## CH3F2NOS [P-1, triclinic]
DD-r2SCANH results
calculated electronic band gap: 9.68 eV

## V-Mn-Al compound V3Mn2Al [P4/mmm, tetragonal]
r2SCAN+rVV10 results
N(E) within ~0.2 eV of EF: 0.802 states/eV per atom

## Ti2Fe2Co2AlGa [P-4m2]
MACE-MPA-0 (machine-learned potential) results
remark: without LO-TO splitting
maximum zone-center phonon frequency (no LO-TO splitting): 353 1/cm

## Mg-Co-Sn compound MgCo2Sn [P4/mmm, tetragonal]
MACE-MPA-0 (machine-learned potential) results
bulk modulus: 111 GPa

## C8H7BrO2Ru [P-1, triclinic]
rVV10 results
remark: doubtful
harmonic mean of the directional hole effective masses: 6.722 m0

## V-Co-In compound V2CoIn [Immm, orthorhombic]
PET-OMat-S (machine-learned potential) results
arithmetic mean of the Voigt and Reuss shear moduli: 63.81 GPa
VRH Young's modulus: 167.7 GPa
isotropic Poisson ratio (VRH): 0.314
longitudinal wave velocity of the polycrystalline aggregate: 5.423 km s⁻¹
transverse sound velocity vt of the polycrystalline aggregate: 2.823 km s⁻¹
Debye temperature from elastic wave velocities: 387.6 K

## CrNi3Se2S2 [Cmm2, orthorhombic]
HISS results
atomic volume: 18.0 A^3/atom

## InGa3AsBi3 [Amm2, orthorhombic]
PET-OMat-S (machine-learned potential) results
E_f: -0.03 eV/atom

## C5H5ClIN [P21/m, monoclinic], -2.25% uniaxial strain along [001]
HSE06+D3 results
atomic volume: 14.4 A^3/atom
measured: unstrained C5H5ClIN (P21/m): volume = 14.63 Å³/atom (295 K, diffraction)

## C16H22S8 [P-1, triclinic]
rVV10 results
average electron effective mass: 1.60 m0

## C18H12N2Se2 [P-1, triclinic]
rVV10 results
N(E) within ~0.4 eV of EF: 0.070 states/eV per atom

## lithium aluminum selenide [I-42d, tetragonal]
HSE06 results
cell parameter a: 5.863 Å
unit-cell parameter c: 10.77 Å
density: 3.444 g/cm^3
mean nearest-neighbour (NN) spacing: 2.433 Å

## yttrium scandate [Pnma, orthorhombic], +1% uniaxial strain along [100]
HSE06 results
calculated electronic band gap: 6.25 eV
measured: YScO3 (amorphous): band gap = 6.0 eV (film)

## Cd7STe6 [R3m]
optPBE-vdW results
remark: doubtful: it includes the strain energy of another functional's geometry
E_f: -0.45 eV/atom

## Ta-Fe-Cu compound Ta5Fe4Cu [P4/mmm, tetragonal], on the lattice of Hf5Fe4Cu
r²SCAN results
N(E) within ~0.2 eV of EF: 0.749 states/eV per atom
spin polarization P close to the Fermi level: 37.09 %
maximum atom-resolved spin moment: 1.758 μ_B

## C2MgN2Se2 [P21/c, monoclinic], at 3 GPa
r2SCAN+D3(BJ) results
harmonic mean of the directional hole effective masses: 0.798 m0

## YAu3B2 [P6/mmm]
HSE06 results
calculated electronic band gap: 0.00 eV

## ruthenium cobalt nickel silicide (RuCoNiSi6) [Imm2, orthorhombic]
r²SCAN results
N(E) within ~0.2 eV of EF: 0.309 states/eV per atom

## delafossite YCuO2 [R-3m, rhombohedral], +1% biaxial strain in the (0001) plane
r²SCAN results
calculated electronic band gap: 2.94 eV
measured: unstrained YCuO2 (phase not stated): optical gap = 3.5 eV

## Ba-Rh-Cd compound BaRh3Cd2 [P6/mmm, hexagonal]
GGA-PBEsol results
bulk modulus: 110 GPa

## SnPb2STe2 [C2/c, monoclinic]
PET-OMat-S (machine-learned potential) results
bulk modulus: 43 GPa

## barium scandium bismuth oxide (Ba2ScBiO6) [R-3, rhombohedral]
HSE06 results
remark: doubtful: two programs disagree under PBEsol
harmonic mean of the directional hole effective masses: 1.196 m0

## HfZr2CoNi2Al3 [Amm2]
optB88-vdW results
calculated electronic band gap: 0.00 eV

## Ti3TeSe [Cmcm, orthorhombic], on the lattice of V3TeSe
r2SCAN+D3(BJ) results
remark: doubtful
N(E) within ~0.2 eV of EF: 0.484 states/eV per atom

## MnGeF4 [C2/c, monoclinic]
PBE0 results
maximum atom-resolved spin moment: 4.430 μ_B

## Ce2Cu2O2TeS [Imma, orthorhombic]
SOGGA results
magnetic moment per atom: 0.25 μB/atom

## CaB2F8 [P-3m1]
mBEEF results
calculated electronic band gap: 8.74 eV

## ordered Ba0.75Sr0.25PdTe [C2, monoclinic], +1.5% biaxial strain in the (010) plane, other dimensions held
GGA-PBEsol results
E(ε) − E(0): 4.299 meV atom⁻¹
direction-averaged in-plane stress σip (positive for tension): 1.776 GPa

## sodium nickel oxide (Na3NiO2) [P42/mnm, tetragonal]
GGA-PBEsol results
magnetic moment per atom: 0.17 μB/atom

## Y-Pt-Zn-Pb compound Y2Pt4ZnPb3 [P-4m2, tetragonal]
r²SCAN results
E_f: -0.55 eV/atom

## rubidium scandium telluride (RbSc5Te8) [C2/m, monoclinic], -1% uniaxial strain along [100]
GGA-PBEsol results
atomic volume: 30.3 A^3/atom

## Sr4CaZn [P4/mmm], -1.2% biaxial strain in the (001) plane
optPBE-vdW results
atomic volume: 42.8 A^3/atom